[B3LYP] Ag5IO6 [#167]: average volume per atom = 14.6 Å^3/atom [expt.: volume = 13.63 Å³/atom (diffraction)]
[HLE17] CdCs2Ge3Se8 [#19], r2SCAN+rVV10 optimized structure: computed VBM–CBM gap = 1.87 eV [expt.: band gap = 2.49 eV (orthorhombic)]
[vdW-DF2] BeAlSiO4(OH) [P21/c]: C33 = 292 GPa, C44 = 101 GPa, C66 = 72.8 GPa
[revPBE+D3] CaC2 [#139]: E_form = -0.02 eV atom⁻¹ [expt.: formation enthalpy = -59.8 kJ/mol (C11, 298 K)]
[DFT-HSE06] alpha-PbCsCl3: E_form = -1.62 eV atom⁻¹
[r2SCAN+D4] Cr3Si-type Mo3Si: B_0 = 271 GPa
[rVV10] Ta3N5 [Cmcm]: computed VBM–CBM gap = 1.29 eV
[HSEsol] Sr2Nb2O7 [Cmc21]: average volume per atom = 13.5 Å^3/atom [expt.: volume = 13.58 Å³/atom (diffraction)]
[BLYP] spinel Cr2HgSe4: a-axis length = 11.122 Å [expt.: a = 10.725 Å (spinel)]
[DFT-PBEsol] ThOTe [#129]: computed VBM–CBM gap = 0.00 eV [expt.: optical gap = 1.45 eV (at an unstated temperature, by optical absorption, on a single crystal)]
[BEEF-vdW] AuBe5-type ZrNi5 [F-43m]: Zr spin moment = 0.04 μ_B, Ni spin moment = 0.36 μ_B
[MS2] rhombohedral Sb2Te3 [R-3m] (remark: without LO-TO splitting): highest phonon wavenumber at q = 0 (without LO–TO splitting) = 172 cm^-1 [expt.: highest zone-centre phonon = 165.3 cm⁻¹ (rhombohedral layered tetradymite type, single crystal, 300 K, Raman spectroscopy)]
[revTPSS] rock-salt MnO (remark: the mean of the levels into which its lower symmetry splits it): Γ-point TO mode frequency = 205 cm^-1 [expt.: zone-centre TO phonon = 262 cm⁻¹ (main resonance of two-oscillator fit, IR reflectivity oscillator fit)]
[DFT-PBEsol] FeSi-type OsSi [P213]: a-axis length = 4.743 Å [expt.: a = 4.727 Å (experimental value quoted from Göransson et al.)]
[MACE-MPA-0 (a learned potential that was trained on PBE), at its own relaxed structure and not DFT's] LiBO2 [#14]: E_form = -2.35 eV atom⁻¹ [expt.: formation enthalpy = -1032.2 kJ/mol (298.15 K)]
[diffusion Monte Carlo] zinc-blende GaAs, geometry optimized with r2SCAN: cohesive energy (E_c) = 3.36 eV atom⁻¹ [expt.: cohesive energy = 155 kcal/mol (zincblende)]
[MS2] full-Heusler SnMnCo2: a-axis length = 5.914 Å [expt.: a = 6.01 Å (diffraction)]
[B3LYP] cubic SiB6: a-axis length = 4.138 Å [expt.: a = 4.13 Å (diffraction)]
[HSE06+D3] MgNb2O6 [Pbcn]: computed E_g (direct) = 5.32 eV [expt.: optical gap = 4.2 eV (single crystal, 15 K, optical absorption edge)]
[DFT-r2SCAN] InCdCsTe3 [#15]: average volume per atom = 41.4 Å^3/atom [expt.: volume = 39.58 Å³/atom (293 K, diffraction)]
[revTPSS] β-RuP4 [P-1]: E_form = -0.43 eV atom⁻¹
[PBE+D3] cubic CaCsCl3: E_form = -2.46 eV atom⁻¹
[rev-vdW-DF2] cubic In2O3: average volume per atom = 13.3 Å^3/atom [expt.: volume = 12.94 Å³/atom (diffraction)]
[DFT-PBEsol] palmierite-type V2Ba3O8: E_form = -2.95 eV atom⁻¹
[DFT-r2SCAN] B20 PtAl [P213]: a-axis length = 4.884 Å [expt.: a = 4.85 Å (cubic)]
[r2SCAN+rVV10] chalcopyrite ZnGeAs2 [I-42d]: B_0 = 73 GPa
[PBE0] InRbS2 [#15]: computed E_g (direct) = 3.91 eV
[optB86b-vdW] Sn5Cu6 [#15]: E_form = -0.03 eV atom⁻¹ [expt.: formation enthalpy = -77.4 kJ/mol (η', 298 K)]
[GLLB-SC] Cs3Sb2Br9 [#164], r2SCAN+rVV10 optimized structure: computed E_g (direct) = 2.94 eV [expt.: band gap = 2.36 eV (trigonal)]
[HSE06+D3] Ru2TiSi [Fm-3m]: average volume per atom = 12.6 Å^3/atom
[DFT-PBE] rhombohedral TiF3 [R-3c]: Ti spin moment = 0.72 μ_B
[B3LYP] Mo2BC [#63]: θ_Debye = 704 K [expt.: Debye temperature = 529 K (complex orthorhombic, calorimetric, nominal composition)]